First-principles data

[r²SCAN] AsSe2, neutral As vacancy in a sheet, 30-atom cell, Se-rich (remark: doubtful): E_f = 1.45 eV
[GGA-PBEsol] Mo₃Si₄Ge₂ (space group C2, no. 5): volume = 13.8 Å3/atom
[GGA-PBEsol] Y₂ScC (space group C2/c, no. 15) (remark: doubtful: it relaxed to a cell whose proportions differ from the given one's by over 8%): ΔE_f = -0.21 eV per atom
[PET-OMAD-S+D3(BJ) (machine-learned potential)] Ga₂TeSe₄ (space group C2/m, no. 12): incompressibility = 31 GPa
[HSE] In4GaP2As3 (space group C2), (100) surface, 9.3 Å film: EA = 3.37 eV
[HSE12s] (100)-oriented GaAl₃BAs₅ surface (space group Imm2, no. 44), t_film = 3.9 Å: calculated minimum direct band gap = 2.052 eV
[HSE] Ag₂HfCl₆, neutral missing hafnium atom in a sheet, 36-atom supercell, elemental reference states (remark: doubtful: it includes the strain energy of another functional's geometry): E_f = 12.10 eV
[HSE] Mg₂Sc₆C (space group Fm3̄m, no. 225): density of states N(E) averaged over approximately E_F ± 0.4 eV = 0.664 states/eV per atom
[r²SCAN] (010)-oriented AuAg₃ surface (space group C2/m, no. 12), t_film = 7.2 Å: surface energy γ = 1.08 J/m2
[HSE] MnPbTeO₆ (space group P312, no. 149), fluorine-on-oxygen substitution, 5.56% F-doped (remark: not the ground state): calculated width of the largest electronic gap close to E_F = 2.461 eV, calculated ε(lowest unoccupied) − ε(highest occupied) = 2.461 eV, net μ_spin per cell = 10 μB, largest on-site spin moment = 3.478 μB
[HSE12s] (0001)-oriented hexagonal YH₃O₃ surface (space group P6₃/m, no. 176), t_film = 7.0 Å: calculated E_gap = 5.78 eV
[r²SCAN] Sc5RhPd4 (space group P4/mmm): cell parameter a = 3.293 Å, unit cell dimension c = 16.22 Å
[r²SCAN] K₃ScH₅F (space group P1, no. 1): volume = 17.9 Å3/atom
[vdW-DF2] Ti₃Cu₄Si₂ (space group P6̄2m, no. 189), neutral missing titanium atom, supercell of 27 atoms: density of states N(E) averaged over approximately E_F ± 0.4 eV = 0.611 states/eV per atom
[HSE] (110)-oriented Zr₂Co₂Sn surface (space group Cmmm, no. 65), t_film = 7.4 Å: calculated E_gap = 0.00 eV
[LDA] (110)-oriented Sn₃Sb₂As surface (space group I4/mmm, no. 139), t_film = 12.0 Å: density of states N(E) averaged over approximately E_F ± 0.2 eV = 0.423 states/eV per atom
[HSE] (100)-oriented BaCuSF surface (space group P4/nmm, no. 129), t_film = 4.0 Å: calculated minimum direct band gap = 2.171 eV; vs experiment: bulk BaCuSF (P4/nmm): band gap = 3.2 eV (optical measurement)
[LDA] (010)-oriented MgZn₃SeTe₃ surface (space group Cm, no. 8), t_film = 8.5 Å: EA = 3.83 eV
[mTASK] Ce₂S₃O (space group Pn3̄m, no. 224): electron band mass = 3.18 m₀
[HSE] WMo₃Se₇Te (space group Pm, no. 6), neutral tungsten antisite on the molybdenum site (next to 6 Se), 24-atom supercell, elemental reference states (remark: doubtful: it includes the strain energy of another functional's geometry): E_f = 0.37 eV
[r2SCAN+D4] (010)-oriented ZnInNO surface (space group Pmc2₁, no. 26), t_film = 5.8 Å (remark: doubtful: the cells may differ in a second way, such as a distortion that only some of them made, so their differences needn't come from the stated change): ionization energy = 5.42 eV
[AM05] Mg2Pb3S3Se2 (space group R3m), (11-20) surface, 4.0 Å film (remark: doubtful: it includes the strain energy of another functional's geometry): surface energy γ = 0.27 J/m2
[SevenNet-0 (machine-learned potential)] Ti₄C₃Ge (space group P6₃/mmc, no. 194): incompressibility = 185 GPa
[r²SCAN] Mg₄IrPdGe₂ (space group P6̄m2, no. 187): cell parameter a = 4.325 Å, unit cell dimension c = 8.640 Å
[r²SCAN] wolframite-type GaNbO₄: incompressibility = 216 GPa
[HSE] Ga4N3P (space group Pm), O substituting for N (site 3 of 3), 1 in 12 (remark: doubtful: it includes the strain energy of another functional's geometry): substitutional energy = -1.01 eV
[BEEF-vdW] ordered CaMg₁.₅Zn₀.₅ (space group R3̄m, no. 166): density of states N(E) averaged over approximately E_F ± 0.4 eV = 0.660 states/eV per atom
[GGA-PBEsol] BaAl2S2Se2 (space group Cccm): ΔE_f = -1.39 eV per atom
[BLYP] Ni7In3 (space group C2/m), (100) surface, 19.5 Å film: density of states N(E) averaged over approximately E_F ± 0.2 eV = 0.935 states/eV per atom
[PET-OMat-S (machine-learned potential)] LaPdCuSn₂ (space group P2₁/m, no. 11) (remark: without LO-TO splitting): highest Γ-point phonon frequency = 194 cm-1
[r²SCAN] (100)-oriented NaCd₂InS₄ surface (space group I4̄2m, no. 121), t_film = 6.0 Å: ionization energy = 5.84 eV
[HSE] PtPd₄Ni₄ (space group I4/mmm, no. 139), neutral missing nickel atom, supercell of 27 atoms (remark: doubtful: the run may have ended in a false, metastable or unconverged electronic or spin state): density of states N(E) averaged over approximately E_F ± 0.4 eV = 0.359 states/eV per atom, spin polarization near E_F = -42.88 %, net μ_spin per cell = 16.3 μB, largest on-site spin moment = 1.461 μB